With PET-OMAD-S (machine-learned potential), we obtain for Sc5SiS4 (space group I4/m) an isotropic shear modulus μ (Hill approximation) of 55.89 GPa, an E_Hill of 141.0 GPa, a c11 of 211.1 GPa, a c12 of 53.59 GPa, a c13 of 28.84 GPa and a c33 of 240.6 GPa.

Calculations on MoTlOF2 (space group Imma) (C2/m order) with PET-OMat-S (machine-learned potential) (remark: doubtful: it relaxed to a cell whose proportions differ from the given one's by over 8%) yield an isotropic shear modulus μ (Hill approximation) of 38.42 GPa, an E_Hill of 100.6 GPa, a Γ-point frequency of the computational cell's topmost phonon branch of 734.1 cm^-1, an energy per atom referenced to the P4/mmm atomic arrangement of -37.09 meV per atom, a ν_VRH of 0.309 and a longitudinal wave speed cL in a polycrystal of 4.343 km s⁻¹.

Calculations on MnGe (space group Pm-3m) (constrained to the MnSi lattice) with PET-OMat-S (machine-learned potential) yield an isotropic shear modulus μ (Hill approximation) of 87.49 GPa, an E_Hill of 237.8 GPa, a c11 of 363.4 GPa, a c12 of 240.2 GPa, a c44 of 110.7 GPa and a ν_VRH of 0.359.

With PET-OMAD-S (machine-learned potential), we obtain for La3RuPb (space group Pm-3m) an isotropic shear modulus μ (Hill approximation) of 15.15 GPa, an E_Hill of 41.32 GPa, a c11 of 83.00 GPa, a c12 of 34.27 GPa, a c44 of 10.91 GPa and a ν_VRH of 0.364.

With SevenNet-0 (machine-learned potential), we obtain for Li2SnTe3 (space group Cc) an isotropic shear modulus μ (Hill approximation) of 6.45 GPa, an E_Hill of 17.24 GPa, a Γ-point frequency of the computational cell's topmost phonon branch of 275.6 cm^-1, an energy per atom referenced to the Imm2 atomic arrangement of 1.944 meV per atom, a ν_VRH of 0.337 and a longitudinal wave speed cL in a polycrystal of 2.449 km s⁻¹.

Calculations on Ta5Au (space group C2/m) with EAM (force field) (remark: doubtful: it relaxed to a cell whose proportions differ from the given one's by over 8%) yield an isotropic shear modulus μ (Hill approximation) of 58.31 GPa, an E_Hill of 157.1 GPa, a ν_VRH of 0.347, a longitudinal wave speed cL in a polycrystal of 3.861 km s⁻¹, a transverse sound velocity vt of the polycrystalline aggregate of 1.870 km s⁻¹ and a Debye temperature from elastic constants of 237.5 K.

With MACE-MPA-0 (machine-learned potential), we obtain for MnRh2Al4 (space group P4/mmm) an isotropic shear modulus μ (Hill approximation) of 76.19 GPa, an E_Hill of 194.2 GPa, a c11 of 269.2 GPa, a c12 of 52.93 GPa, a c13 of 109.0 GPa and a c33 of 209.9 GPa.

With SevenNet-0 (machine-learned potential), we obtain for Co3GaAl2 (space group I4/mmm) (I4/mmm atomic arrangement with 67% mixed pairs) an isotropic shear modulus μ (Hill approximation) of 69.16 GPa, an E_Hill of 184.8 GPa, a Γ-point frequency of the computational cell's topmost phonon branch of 325.1 cm^-1, an energy per atom referenced to the P4/mmm atomic arrangement of 5.631 meV per atom, a ν_VRH of 0.336 and a longitudinal wave speed cL in a polycrystal of 6.286 km s⁻¹.

Calculations on Cr3S4 (space group R-3) with SevenNet-0 (machine-learned potential) yield an isotropic shear modulus μ (Hill approximation) of 25.82 GPa, an E_Hill of 63.47 GPa, a c11 of 77.76 GPa, a c12 of 20.49 GPa, a c13 of 23.77 GPa and a c33 of 61.33 GPa.

With r²SCAN, we obtain for Ba2VInAl2S8 (space group P-42m) an isotropic shear modulus μ (Hill approximation) of 16.95 GPa, an E_Hill of 43.50 GPa, a c11 of 55.54 GPa, a c12 of 17.09 GPa, a c13 of 16.99 GPa and a c33 of 95.39 GPa.

Calculations on ordered W0.5Mo0.5O3 (space group P4/mmm) with PET-OMAD-S (machine-learned potential) yield an isotropic shear modulus μ (Hill approximation) of 120.0 GPa, an E_Hill of 305.8 GPa, a c11 of 590.4 GPa, a c12 of 44.09 GPa, a c13 of 44.98 GPa and a c33 of 587.8 GPa.

With PET-OMAD-S (machine-learned potential), we obtain for ordered Ta0.5Nb0.5C (space group C2/m) an isotropic shear modulus μ (Hill approximation) of 79.37 GPa, an E_Hill of 214.4 GPa, a ν_VRH of 0.351, a longitudinal wave speed cL in a polycrystal of 6.011 km s⁻¹, a transverse sound velocity vt of the polycrystalline aggregate of 2.881 km s⁻¹ and a Debye temperature from elastic constants of 410.9 K.

With MACE-MPA-0 (machine-learned potential), we obtain for Pt4Ni2Pd3 (space group Immm) an isotropic shear modulus μ (Hill approximation) of 64.95 GPa, an E_Hill of 176.3 GPa, a ν_VRH of 0.357, a longitudinal wave speed cL in a polycrystal of 4.362 km s⁻¹, a transverse sound velocity vt of the polycrystalline aggregate of 2.057 km s⁻¹ and a Debye temperature from elastic constants of 281.8 K.

With EAM (force field), we obtain for TiCo2Al2 (space group R3m) (remark: doubtful: it relaxed to a cell whose proportions differ from the given one's by over 8%) an isotropic shear modulus μ (Hill approximation) of 45.22 GPa, an E_Hill of 119.0 GPa, a c11 of 185.3 GPa, a c12 of 80.15 GPa, a c13 of 64.05 GPa and a c33 of 184.0 GPa.

With r²SCAN, we obtain for La2Pt5Si2 (space group P4/mmm) (constrained to the Y2Pt5Si2 lattice) an isotropic shear modulus μ (Hill approximation) of 55.47 GPa, an E_Hill of 152.9 GPa, a c11 of 266.1 GPa, a c12 of 163.3 GPa, a c13 of 184.3 GPa and a c33 of 295.5 GPa.

Calculations on BaCuZn2 (space group R3m) with MACE-MPA-0 (machine-learned potential) yield an isotropic shear modulus μ (Hill approximation) of 18.35 GPa, an E_Hill of 47.60 GPa, a relative energy E_rel (reference: Cmcm structure) of 1.09 meV per atom, a ν_VRH of 0.297, a longitudinal wave speed cL in a polycrystal of 3.352 km s⁻¹ and a transverse sound velocity vt of the polycrystalline aggregate of 1.801 km s⁻¹.

With CHGNet 0.3.0 (machine-learned potential), we obtain for RbCrTe2O8 (space group P-3) an isotropic shear modulus μ (Hill approximation) of 10.80 GPa, an E_Hill of 27.65 GPa, a c11 of 43.03 GPa, a c12 of 14.94 GPa, a c13 of 14.01 GPa and a c33 of 24.36 GPa.

Calculations on Ta4Al23 (space group P63/mmc) with GGA-PBEsol yield an isotropic shear modulus μ (Hill approximation) of 59.37 GPa, an E_Hill of 149.6 GPa, a c11 of 196.5 GPa, a c12 of 57.33 GPa, a c13 of 55.08 GPa and a c33 of 208.0 GPa.

With SevenNet-l3i5 (machine-learned potential), we obtain for Zr2Nb2CN3 (space group Imm2) an isotropic shear modulus μ (Hill approximation) of 99.08 GPa, an E_Hill of 256.9 GPa, a ν_VRH of 0.296, a longitudinal wave speed cL in a polycrystal of 6.930 km s⁻¹, a transverse sound velocity vt of the polycrystalline aggregate of 3.729 km s⁻¹ and a Debye temperature from elastic constants of 536.9 K.

Calculations on Na2N2F (space group C2/m) with PET-MAD-S 1.6 (machine-learned potential) yield an isotropic shear modulus μ (Hill approximation) of 26.35 GPa, an E_Hill of 65.33 GPa, a ν_VRH of 0.240, a longitudinal wave speed cL in a polycrystal of 5.573 km s⁻¹, a transverse sound velocity vt of the polycrystalline aggregate of 3.261 km s⁻¹ and a Debye temperature from elastic constants of 464.3 K.

Calculations on MnFe8Pt3 (space group P2/m) with PET-OMat-S (machine-learned potential) (remark: not the ground state) yield an isotropic shear modulus μ (Hill approximation) of 51.25 GPa, an E_Hill of 134.9 GPa, a ν_VRH of 0.316, a longitudinal wave speed cL in a polycrystal of 4.064 km s⁻¹, a transverse sound velocity vt of the polycrystalline aggregate of 2.108 km s⁻¹ and a Debye temperature from elastic constants of 298.4 K.

With MACE-MPA-0 (machine-learned potential), we obtain for Cs2YbBrCl3 (space group Cmme) an isotropic shear modulus μ (Hill approximation) of 8.00 GPa, an E_Hill of 20.49 GPa, a Γ-point frequency of the computational cell's topmost phonon branch of 236.9 cm^-1, an energy per atom referenced to the Immm atomic arrangement of -2.475 meV per atom, a ν_VRH of 0.280 and a longitudinal wave speed cL in a polycrystal of 2.622 km s⁻¹.

Calculations on CuGe4 (space group P3121) with SevenNet-0 (machine-learned potential) yield an isotropic shear modulus μ (Hill approximation) of 13.49 GPa, an E_Hill of 38.03 GPa, a c11 of 87.36 GPa, a c12 of 60.89 GPa, a c13 of 62.43 GPa and a c33 of 82.55 GPa.

Experimentally, NiAl (Pm-3m) has a shear modulus of 71.5 GPa (polycrystal, 295 K), a Young's modulus of 188 GPa (B2, polycrystal, 298 K, stoichiometric), a C11 of 199 GPa and a C12 of 143.2 GPa (single crystal). With CHGNet 0.3.0 (machine-learned potential), we obtain for B2 NiAl an isotropic shear modulus μ (Hill approximation) of 23.18 GPa, an E_Hill of 66.33 GPa, a c11 of 164.1 GPa, a c12 of 154.6 GPa, a c13 of 154.8 GPa and a c33 of 180.7 GPa.